DFT results

When CuIn2AsTe2 (space group I-4m2, #119) is calculated with DFT-r2SCAN, the electron-phonon coupling λ with 0.1 holes per atom in r2SCAN is 0.21, the logarithmic mean energy of the phonons that couple with 0.1 holes per atom in r2SCAN is 8.1 meV, the superconducting temperature by anisotropic theory with 0.1 holes per atom in r2SCAN is 0.0 K and the superconducting temperature with 0.1 holes per atom in r2SCAN is 0.0 K.
When the (10-14) Sc2O3 surface (space group R-3c, #167) is calculated with DFT-r2SCAN, the surface energy is 1.7 J/m2.
When the (01-12) Ba4PtO6 surface (space group R-3c, #167) is calculated with DFT-r2SCAN, the surface energy is 0.9 J/m2.
When ZnZr6N4 (space group Cmcm, #63) is calculated with DFT-r2SCAN, the coherence length without defects in r2SCAN is 522 nm, the London penetration depth without defects in r2SCAN is 74 nm, the product of λ and the phonons' mean square energy in r2SCAN is 518 meV² and the logarithmic mean energy of the phonons that couple is 26.1 meV.
We ran DFT-PBEsol on CaTaN2 (space group R-3m, #166) and found that its volume is 12 Å³/atom.
We ran r2SCAN with the gap of G0W0@r2SCAN, with independent particles on Y3RhO6 (space group R-3) (gap: G0W0, wavelength: 193, period: 100, width: 30, height: 150) and found that its film's refractive index n at 193 nm is 2.79 and its film's extinction coefficient k at 193 nm is 0.99.
When RbNbS5 (space group P21/c, #14) is calculated with r2SCANh, the calculated band gap is 2.2 eV.
When CaCu2O3 (space group Pmmn, #59) is calculated with r2SCAN+U, the largest atomic moment is 0.60 μB, the magnetisation is 0.00 T and the lead of parallel spins over the best other order is -121 meV per magnetic atom. Experiment gives CaCu2O3 (Pmmn) an ordered moment of 0.2 μB (for Cu).
We ran r2SCAN+rVV10 on the (10-11) surface of ScHf2N3 (space group P-3m1) and found that its work function is 2.8 eV.
We ran derived from AMSET without the carriers' screening of phonons (r2SCAN's bands fitted to HSE06's, with spin-orbit coupling), and from the phonons' Boltzmann equation (r2SCAN+rVV10) on HgCd2Se2S (space group Cmc21) and found that its peak figure of merit with electrons at 600 K for the lattice scaled from 300 K is 0.368.
When LaSF (space group P4/nmm) is calculated with r2SCAN+rVV10, the largest acousto-optic figure of merit for longitudinal sound is 6.54 10⁻¹⁵ s³/kg, the largest Brillouin figure n⁷p²/ρv is 198.9 10⁻⁹ m² s/kg, the change of the mean refractive index with pressure is 3.75 10⁻³ per GPa and the largest stress-optic coefficient is 12.3 per TPa.
When inverse spinel MgGa2O4 (space group P4122, #91) is calculated with DFT-HSE06, the calculated least direct gap is 4.90 eV and the calculated band gap with spin-orbit coupling is 4.76 eV.